Computed values

At the r2SCAN+rVV10 level, chalcopyrite AgGaTe₂(110) (outermost layer Te, subsurface AgGa) shows an isotropic part of the surface stress tensor (positive for tension) of 0.7 N/m.
According to HSE06, the (10-10) surface of SrMg2Bi2 in P-3m1 (ending in half a plane of Sr over MgBi, from the bulk band edges) has a conduction band minimum below the vacuum level of 2.06 eV.
At the r2SCAN+U level, trigonal CrLaO₆Te in P-31c shows a volume per atom of 13.4 A^3/atom.
According to DD-RSH-CAM, C_As in rhombohedral AlAsCdSe in R3m has a (-/0) charge transition level above the VBM of 0.07 eV and a (-/0) charge transition level below the CBM of 2.27 eV.
At the HSE06 level, V_Se in monoclinic Cd₃SSe₂ in Cc (on the 4a site, fractional coordinates 0.38, 0.08, 0.13) shows a (0/2+) charge transition level above the VBM of 1.24 eV and a (0/2+) charge transition level below the CBM of 0.45 eV.
According to r2SCAN, triclinic CuO₄W(101) (outermost layer O, subsurface O, from the bulk band edges) has a valence band maximum below the vacuum level of 8.08 eV.
At the r2SCAN with HSE06 band edges level, V_S in tetragonal Ag₂AlBS₄ in I-4 (at the defect's most favorable μ limit) (remark: further charges may be stable) shows a ΔHf (EF = E_VBM + Eg/2) of 2.15 eV.
At the r2SCAN level, hexagonal Al₅Co₂(0001) in P6₃/mmc (outermost layer half a plane of Al, subsurface 3 Al) shows an isotropic part of the surface stress tensor (positive for tension) of 1.1 N/m.
At the r2SCAN with HSE06 band edges level, O_As in monoclinic As₂Hf₂IrRh in Pm (on the 1a site, fractional coordinates 0.88, 0, 0.63) (remark: further charges may be stable) shows a (-/0) charge transition level above the VBM of 0.12 eV and a (-/0) charge transition level below the CBM of 0.44 eV.
According to r2SCAN with HSE06 band edges, Cl on O's site in wolframite InTaO4 in P2/c (site 4g at 0.24 0.12 0.6) has a (0/+) charge transition level above the VBM of 4.52 eV and a (0/+) charge transition level below the CBM of 0.78 eV.
Experiment gives BiMg2O6P (Pnma) a volume of 12.25 Å³/atom (diffraction). At the r2SCAN level, orthorhombic BiMg₂O₆P in Cmcm shows a volume per atom of 12.3 A^3/atom.
At the r2SCAN level, cubic AlOs(111) in Pm-3m (outermost layer half a plane of Os, subsurface Al) shows an isotropic part of the surface stress tensor (positive for tension) of 1.6 N/m.